Task: estimate the PBEsol result for Fe<sub>3</sub>NiO<sub>4</sub> (#47) (+1% biaxial strain in the (001) plane).
Answer: longest O–neighbour distance in the first coordination sphere 2.136 Å and ε<sub>⊥</sub> (normal to the (001) plane) -1.423 %

Task: estimate the revTPSS result for YScIn<sub>2</sub>N<sub>4</sub> (#10) (+1% uniaxial strain along [100], other dimensions held).
Answer: calculated minimum direct energy gap 2.106 eV

Task: estimate the r2SCAN+D3(BJ) result for Pt<sub>4</sub>S<sub>3</sub>Se<sub>5</sub> (#156) (P3m1 order with 25% unlike pairs).
Answer: length of lattice vector a 3.660 Å, unit-cell parameter c 20.77 Å, ρ 8.761 g/cm³ and average nearest-neighbor distance 2.464 Å

Q: What does PBE give for LiBaGaF<sub>6</sub> (#163) (-0.5% uniaxial strain along [0001])?
A: The length of lattice vector a is 5.335 Å, the unit-cell parameter c is 11.12 Å, the ρ is 3.972 g/cm³, the average nearest-neighbor distance is 2.026 Å, the distance from gallium to the closest atom in its first coordination shell is 1.932 Å and the longest Ga–neighbour distance in the first coordination sphere is 1.932 Å.

Q: What does rev-vdW-DF2 give for tin(II) sulfide (#44) (-2.4% biaxial strain in the (010) plane)?
A: The Γ-point frequency of the computational cell's topmost phonon branch is 103.3 1/cm, the strain energy is 14.52 meV/atom and the mean biaxial stress (tension positive) is -4.163 GPa.

In experiments on Fe (Im-3m), the volume is 11.64 Å³/atom (10 K, diffraction).
Task: estimate the MEAM (force field) result for iron (#229) (started as Fmmm).
Answer: volume per atom 11.7 A^3/atom

As measured, In2O3 (Ia-3) has a formation enthalpy of -1.922 eV/atom (298 K).
Q: What does LDA give for Rh2O3(II)-type indium sesquioxide?
A: The E<sub>form</sub> is -1.92 eV per atom.

Q: What does rev-vdW-DF2 give for Ba<sub>2</sub>Ti<sub>2</sub>Fe<sub>2</sub>As<sub>4</sub>O (#139) (+3.6% biaxial strain in the (001) plane) (remark: doubtful)?
A: The density of electronic states g(E) within roughly 0.4 eV on either side of the Fermi level is 0.750 states/eV per atom.

Task: estimate the SevenNet-l3i5 (machine-learned potential) result for Y<sub>2</sub>ScAlN<sub>4</sub> (#139).
Answer: C44 122.1 GPa

Task: estimate the SevenNet-l3i5 (machine-learned potential) result for Fe<sub>3</sub>Co<sub>2</sub>Pd<sub>5</sub> (#12) (+1.6% biaxial strain in the (100) plane, other dimensions held).
Answer: strain energy 8.586 meV/atom and mean biaxial stress (tension positive) 6.088 GPa

Q: What does PBE give for Sn<sub>3</sub>GeSi<sub>2</sub>N<sub>8</sub> (#6) (-1.6% biaxial strain in the (010) plane)?
A: The length of lattice vector a is 8.232 Å, the cell parameter along the b axis is 3.229 Å, the unit-cell parameter c is 8.296 Å, the ρ is 5.167 g/cm³, the average nearest-neighbor distance is 1.836 Å and the distance from silicon to the closest atom in its first coordination shell is 1.716 Å.

Q: What does GFN1-xTB (tight binding) give for Si<sub>3</sub>C (#115) (+1.2% biaxial strain in the (001) plane)?
A: The volume per atom is 16.2 A^3/atom.

Q: What does r2SCAN give for Pb<sub>2</sub>ZrHfO<sub>6</sub> (#25) (+2% biaxial strain in the (001) plane, other dimensions held)?
A: The conduction-band effective mass is 0.34 m_e.

Task: estimate the PBE+D3(BJ) result for SiO2 (I4/mcm).
Answer: hole eff. mass (directional harmonic avg.) 2.705 m_e

Experimentally, SrTiO3 (Pm-3m) at ambient pressure has a smallest direct gap of 3.85 eV (spectroscopic ellipsometry at room temperature).
Task: estimate the GW (G0W0@PBE) result for cubic strontium titanium oxide (at 2 GPa).
Answer: calculated minimum direct energy gap 3.702 eV

Q: What does rigid-ion Morse (force field) give for Mg<sub>2</sub>ZnO<sub>3</sub> (#164) (-1% biaxial strain in the (11-20) plane)?
A: The strain energy is 2.111 meV/atom and the mean biaxial stress (tension positive) is -3.671 GPa.

Q: What does LDA give for CuPt-ordered InGaSb<sub>2</sub> (#160) (+1% biaxial strain in the (0001) plane)?
A: The volume per atom is 31.2 A^3/atom.

Task: estimate the PBE+D3(BJ) result for WMo<sub>3</sub>S<sub>5</sub>Se<sub>3</sub> (#8) (+1.5% biaxial strain in the (100) plane).
Answer: strain energy 6.477 meV/atom and mean biaxial stress (tension positive) 3.706 GPa

Task: estimate the r2SCAN+D3(BJ) result for monoclinic Pt3 S1 Se4 Te1 (No. 8).
Answer: density of electronic states g(E) within roughly 0.2 eV on either side of the Fermi level 0.130 states/eV per atom

Task: estimate the r2SCAN+rVV10 result for TiMoAlC (#164).
Answer: lowest optical phonon frequency at Γ (imaginary shown as negative) 96.95 1/cm

Task: estimate the PET-OMAD-S (machine-learned potential) result for a sheet of SnPt4Se10 (+1% biaxial strain in its plane).
Answer: strain energy 1.818 meV/atom and mean in-plane stress (σ<sub>xx</sub> + σ<sub>yy</sub>)/2 (negative in compression) 0.724 N/m

Task: estimate the LDA result for WSiC<sub>2</sub> (#156) (+0.5% uniaxial strain along [11-20]).
Answer: density of electronic states g(E) within roughly 0.2 eV on either side of the Fermi level 0.337 states/eV per atom

As measured, Ti (P6/mmm) has a shear modulus of 60 GPa (polycrystal, resonant ultrasound), a Young's modulus of 152 GPa (polycrystal, resonant ultrasound), a C11 of 178.9 GPa (300 K, measured polycrystal stiffness), a C12 of 90.2 GPa (300 K, measured polycrystal stiffness), a C13 of 60.8 GPa (300 K, measured polycrystal stiffness) and a C33 of 228.4 GPa (300 K, measured polycrystal stiffness).
Task: estimate the MEAM (force field) result for omega-titanium.
Answer: Voigt–Reuss–Hill shear modulus 42.46 GPa, Hill-averaged Young's modulus 112.7 GPa, C11 172.9 GPa, C12 91.19 GPa, C13 62.69 GPa and C33 198.7 GPa

Q: What does PET-OMAD-S (machine-learned potential) give for TiSi (Cmmm) (-3% biaxial strain in the (001) plane)?
A: The volume per atom is 13.5 A^3/atom.

Q: What does PET-OMat-S (machine-learned potential) give for tetragonal PbTiO3 (P4mm) (-2% biaxial strain in the (110) plane) (remark: doubtful: it relaxed to a cell whose proportions differ from the given one's by over 8%)?
A: The strain energy is 5.752 meV/atom and the mean biaxial stress (tension positive) is -3.440 GPa.

Task: estimate the PBE result for SrIn<sub>2</sub>Si<sub>2</sub> (#139) (on the lattice of SrAg2Si2).
Answer: density of electronic states g(E) within roughly 0.2 eV on either side of the Fermi level 0.488 states/eV per atom

Q: What does PBE+D3(BJ) give for CdSn<sub>2</sub>ZnO<sub>4</sub> (#99) (on the lattice of MgSn2ZnO4)?
A: The conduction-band effective mass is 0.37 m_e.

Q: What does r2SCAN+D3(BJ) give for SnSSe (P-3m1)?
A: The static ε<sub>r</sub> is 14.9.

Q: What does r2SCAN give for δ-zirconium dihydride (remark: doubtful: the cell is unstable against strain in DFT)?
A: The C11 is 78.69 GPa, the C12 is 169.7 GPa and the C44 is -47.87 GPa.

Task: estimate the PBE+U result for Lu<sub>4</sub>Mn<sub>3</sub>O<sub>12</sub> (#139).
Answer: calculated gap between occupied and unoccupied bands at the sampled k-points (may overestimate the band gap, reported as 0 below 0.1 eV) 0.00 eV

In the lab, Ca3AsN (Pnma) shows a volume of 21.54 Å³/atom (diffraction).
Task: estimate the PBEsol result for Ca3AsN (Pm-3m).
Answer: volume per atom 20.9 A^3/atom

In experiments on TiMn2 (P63/mmc), the formation enthalpy is -0.3 eV per atom (give or take 0.023, at 298 K, by drop calorimetry).
Task: estimate the BLYP result for C14 TiMn<sub>2</sub> (remark: doubtful: it includes the strain energy of another functional's geometry).
Answer: E<sub>form</sub> -0.27 eV per atom